Computed values

TiPS3 (space group #148), +1% (0001) biaxial strain; PBE+D3(BJ); a 5.921 Å; c-axis length 18.08 Å; D_calc 3.177 g/cm³; mean NN distance 2.152 Å; shortest center-to-vertex distance in the P coordination polyhedron 2.067 Å; longest center-to-vertex distance in the P coordination polyhedron 2.205 Å
otavite (cadmium carbonate); DFT (r2SCAN); a 4.963 Å; c-axis length 16.29 Å; D_calc 4.944 g/cm³; mean NN distance 1.494 Å; shortest center-to-vertex distance in the Cd coordination polyhedron 2.305 Å; longest center-to-vertex distance in the Cd coordination polyhedron 2.305 Å; vs measured: a = 4.923, c = 16.287 Å (calcite type), density 5 g/cm³ (otavite)
Sc5Al2N7 (space group C2/m), -1% biaxial strain in the (001) plane; DFT-PBEsol; a 10.10 Å; b lattice parameter 3.048 Å; c-axis length 9.385 Å; D_calc 4.357 g/cm³; mean NN distance 2.127 Å; shortest center-to-vertex distance in the N coordination polyhedron 2.087 Å
orthorhombic GeS (space group Pnma), -1% biaxial strain in the (100) plane; rev-vdW-DF2; a 10.60 Å; b lattice parameter 3.648 Å; c-axis length 4.234 Å; D_calc 4.246 g/cm³; mean NN distance 2.457 Å; shortest center-to-vertex distance in the S coordination polyhedron 2.457 Å; vs measured: GeS (Pnma): a = 10.481, b = 3.646, c = 4.299 Å (diffraction, on the paper's own axes); unstrained GeS (orthorhombic, Pnma): density 4.24 g/cm³ (single crystal, calculated from X-ray cell)
AgCuAl6 (space group #123), +1.6% (001) biaxial strain; DFT (LDA); a 5.652 Å; c-axis length 3.890 Å; D_calc 4.453 g/cm³; mean NN distance 2.758 Å; shortest center-to-vertex distance in the Cu coordination polyhedron 2.740 Å; longest center-to-vertex distance in the Cu coordination polyhedron 2.826 Å
ordered NaMnP0.25As0.75 (space group #99); DFT-PBEsol; a 3.994 Å; c-axis length 13.95 Å; D_calc 4.233 g/cm³; mean NN distance 2.629 Å
RbCrNb2O7 (space group #26); PBE+U; a 11.07 Å; b lattice parameter 5.196 Å; c-axis length 5.438 Å
Ge3N4 (space group P31c); DFT-PBE; a 8.297 Å; c-axis length 6.000 Å; D_calc 5.087 g/cm³; mean NN distance 1.850 Å; shortest center-to-vertex distance in the Ge coordination polyhedron 1.843 Å; longest center-to-vertex distance in the Ge coordination polyhedron 1.867 Å; vs measured: a = 8.196, c = 5.93 Å (α), density 5.25 g/cm³ (α)
O3-NaScO2, -2.4% axial strain in the [0001] direction; DFT-PBE; a 3.194 Å; c-axis length 16.04 Å; D_calc 3.513 g/cm³; mean NN distance 2.216 Å; shortest center-to-vertex distance in the O coordination polyhedron 2.147 Å; longest center-to-vertex distance in the O coordination polyhedron 2.147 Å; vs measured: unstrained NaScO2 (R-3m): a = 3.166, c = 16.27 Å (diffraction)
ordered ZnTe0.25S0.25Se0.5 (space group #156), +1% (0001) biaxial strain; DFT (r2SCAN); a 4.077 Å; c-axis length 39.51 Å; D_calc 5.074 g/cm³; mean NN distance 2.442 Å; shortest center-to-vertex distance in the Te coordination polyhedron 2.571 Å; longest center-to-vertex distance in the Te coordination polyhedron 2.644 Å
NdNi4B (space group #191); DFT-PBE; a 5.049 Å; c-axis length 6.978 Å; vs measured: a = 5.054 Å (298 K)
NiAsSe3 (space group #12), -1.2% (001) biaxial strain; rev-vdW-DF2; a 6.487 Å; b lattice parameter 10.93 Å; c-axis length 6.250 Å; D_calc 5.894 g/cm³; mean NN distance 2.440 Å; shortest center-to-vertex distance in the As coordination polyhedron 2.568 Å
CdFeOS (space group #160); DFT-PBEsol; a 3.282 Å; c-axis length 17.92 Å; D_calc 6.446 g/cm³; mean NN distance 2.299 Å; shortest center-to-vertex distance in the Fe coordination polyhedron 2.237 Å; longest center-to-vertex distance in the Fe coordination polyhedron 2.364 Å
CuAu-ordered Ga0.5Al0.5As, -1% axial strain in the [001] direction; DFT (LDA); a 3.996 Å; c-axis length 5.568 Å; D_calc 4.605 g/cm³; mean NN distance 2.434 Å; shortest center-to-vertex distance in the Al coordination polyhedron 2.436 Å; longest center-to-vertex distance in the Al coordination polyhedron 2.436 Å
Sr2CaF6 (space group #71), P = 15 GPa; DFT-PBEsol; a 3.809 Å; b lattice parameter 5.407 Å; c-axis length 11.39 Å; D_calc 4.659 g/cm³; mean NN distance 2.286 Å; shortest center-to-vertex distance in the F coordination polyhedron 2.256 Å
siderite (iron carbonate), -2% (11-20) biaxial strain; DFT-PBEsol; a 4.627 Å; c-axis length 14.59 Å; D_calc 4.184 g/cm³; mean NN distance 1.444 Å; shortest center-to-vertex distance in the C coordination polyhedron 1.290 Å; longest center-to-vertex distance in the C coordination polyhedron 1.290 Å; vs measured: unstrained FeCO3 (siderite, R-3c): a = 4.689, c = 15.373 Å, density 3.96 g/cm³ (specific gravity)
NiAs-type iron telluride, +1% axial strain in the [0001] direction; DFT-PBEsol; a 3.998 Å; c-axis length 5.026 Å; D_calc 8.757 g/cm³; mean NN distance 2.570 Å; shortest center-to-vertex distance in the Te coordination polyhedron 2.628 Å; longest center-to-vertex distance in the Te coordination polyhedron 2.628 Å; vs measured: unstrained FeTe (NiAs type, P63/mmc): a = 3.8, c = 5.651 Å (298 K); unstrained FeTe (tetragonal, P4/nmm): density 6.8 g/cm³ (298 K)
In4Ga3N3Sb4 (space group Cm), at 1.5 GPa; DFT (r2SCAN); a 17.51 Å; b lattice parameter 3.990 Å; c-axis length 9.766 Å; D_calc 6.351 g/cm³; mean NN distance 2.283 Å; mean N-site bond distance (CN = 4) 2.203 Å
BiP (space group R3m); DFT-PBEsol; a 4.069 Å; c-axis length 10.37 Å; D_calc 8.041 g/cm³; mean NN distance 2.749 Å; shortest interatomic distance involving Bi 2.749 Å
Ta3V (space group P2/m), -0.8% biaxial strain in the (001) plane; DFT-PBEsol; a 2.780 Å; b lattice parameter 4.484 Å; c-axis length 5.377 Å; D_calc 14.94 g/cm³; mean NN distance 2.745 Å; shortest center-to-vertex distance in the Ta coordination polyhedron 2.733 Å
LiFePO4 (space group Pnma), +0.5% uniaxial strain along [100]; DFT-PBEsol (remark: not the ground state); a 10.28 Å; b lattice parameter 5.958 Å; c-axis length 4.674 Å; D_calc 3.660 g/cm³; mean NN distance 1.695 Å; shortest center-to-vertex distance in the P coordination polyhedron 1.533 Å; vs measured: LiFePO4 (olivine, Pnma): a = 10.324, b = 6.004, c = 4.694 Å (powder, Pnma setting, X-ray diffraction, on the paper's own axes); unstrained LiFePO4 (triphylite, Pnma): density 3.45 g/cm³
Ag2V9O19 (space group #12); PBE+U; a 12.32 Å; b lattice parameter 3.836 Å; c-axis length 15.68 Å; cell angle beta (conventional cell) 103.9 °
H2MnFeO4 (space group #26); DFT (r2SCAN); a 3.050 Å; b lattice parameter 4.536 Å; c-axis length 9.750 Å; D_calc 4.353 g/cm³; mean NN distance 1.396 Å; shortest center-to-vertex distance in the O coordination polyhedron 0.991 Å
ordered Sn1.5Si0.5C (space group #156), P = 8 GPa; rVV10; a 3.216 Å; c-axis length 11.84 Å; D_calc 6.391 g/cm³; mean NN distance 2.116 Å; shortest center-to-vertex distance in the Si coordination polyhedron 1.988 Å; longest center-to-vertex distance in the Si coordination polyhedron 1.988 Å